Mg2HfGa (P4/mmm) by DFT-HSE06 => elastic constant C13 40.35 GPa, elastic constant C33 136.2 GPa, elastic constant C44 65.38 GPa, Poisson's ratio (Hill average) 0.224, longitudinal speed of sound in a polycrystal 4.782 km/s, transverse speed of sound in a polycrystal 2.853 km/s
gadolinium cuprate (Gd2CuO4) (I4/mmm) by LDA+U => density of states within about 0.2 eV of the Fermi level 0.133 states/eV per atom, spin polarisation near the Fermi level 25.96 %, largest spin moment on one atom 6.830 μB
SnHg3S4 (P-43m), +1% biaxial strain in the (001) plane by r²SCAN+SOC => volume 27.7 Å³ per atom
V2MoGe (Ama2) by SevenNet-0 (machine-learned potential) => shear modulus (Hill average) 56.05 GPa, Young's modulus (Hill average) 153.6 GPa, Poisson's ratio (Hill average) 0.370, longitudinal speed of sound in a polycrystal 5.845 km/s, transverse speed of sound in a polycrystal 2.655 km/s, elastic Debye temperature 368.7 K
thiophosphoryl fluoride (PSF3) (Pmn21), at 8 GPa by r²SCAN+D3(BJ) => volume 13.3 Å³ per atom
Hf2Ti4AgSb (Pm) by AM05 (remark: doubtful: it includes the strain energy of another functional's geometry) => formation energy -0.19 eV per atom
ordered PbSe0.4S0.4Te0.2 (Immm) by DFT (LDA) (remark: doubtful: the gap is so narrow that the bands may be inverted) => hole mass (harmonic mean over directions) 0.111 m_e
C5H10N2O7P2 (P-1), at 6 GPa by r²SCAN+D4 => mean electron effective mass 3.52 electron masses
ordered Cd2Ge0.5Si0.5O4 (P2/m), on the lattice of Cd4SnSiO8 by LAK (remark: doubtful) => hole mass (harmonic mean over directions) 5.376 m_e
Ba2SrCu3As3 (R32), R32 order with 58% unlike pairs by r²SCAN+SOC => volume 24.2 Å³ per atom
Zr8SiC3 (R-3m) by DFT-PBEsol => density of states within about 0.4 eV of the Fermi level 0.559 states/eV per atom
Ga5N2P2As (Imm2), -2% uniaxial strain along [010] by DFT-HSE06 => calculated band gap 1.11 eV
Mg2CdZnS4 (P3m1) by DFT-PBEsol => elastic constant C13 44.30 GPa, elastic constant C33 105.5 GPa, elastic constant C44 16.99 GPa, Poisson's ratio (Hill average) 0.355, longitudinal speed of sound in a polycrystal 5.212 km/s, transverse speed of sound in a polycrystal 2.472 km/s
RuAl2 (I4/mmm), -1% uniaxial strain along [110] by DFT-r2SCAN => reflectance at 589 nm 43.34 %, refractive index at 589 nm 4.659, extinction coefficient at 589 nm 0.932, refractive index at 193 nm 2.299, extinction coefficient at 193 nm 2.449
C9H5F3MoO3 (P1), at 8 GPa by rVV10 => lowest optical phonon at the zone centre (negative if imaginary) 66.94 cm⁻¹
C10H24P2O4 (C2/m), +2% uniaxial strain along [001] by rVV10 => volume 9.3 Å³ per atom
cubic perovskite PZO by RS-DDH => calculated band gap 3.52 eV
TiPtGa (P63/mmc) by WC => calculated band gap 0.00 eV
Y3Sc3RhPbSi (P-6) by vdW-DF3-opt2 => volume 23.4 Å³ per atom
AgP3O8 (C2/m) by MACE-MPA-0 (machine-learned potential) => formation energy -1.90 eV per atom
tantalum phosphide (TaP) (I41md) by DFT-r2SCAN => lattice constant a 3.323 Å, lattice constant c 11.42 Å, density 11.16 g/cm³, mean distance to the nearest neighbour 2.527 Å, shortest distance from Ta to another atom 2.527 Å [measured: a = 3.32, c = 11.34 Å (body-centred tetragonal, non-centrosymmetric, single crystal, 300 K, x-ray diffraction), density 11.15 g/cm³ (tetragonal)]
ScZr5N6 (C2/m), at 4 GPa by DFT-PBEsol => volume 11.5 Å³ per atom
CaLaFe4Si4 (P4/mmm) by AM05 => calculated band gap 0.00 eV
Ca4FeNi2C5 (C2/m), -3% biaxial strain in the (001) plane by MACE-MPA-0 (machine-learned potential) (remark: not the ground state) => energy relative to the unstrained cell 9.273 meV/atom, mean in-plane stress, positive in tension -3.291 GPa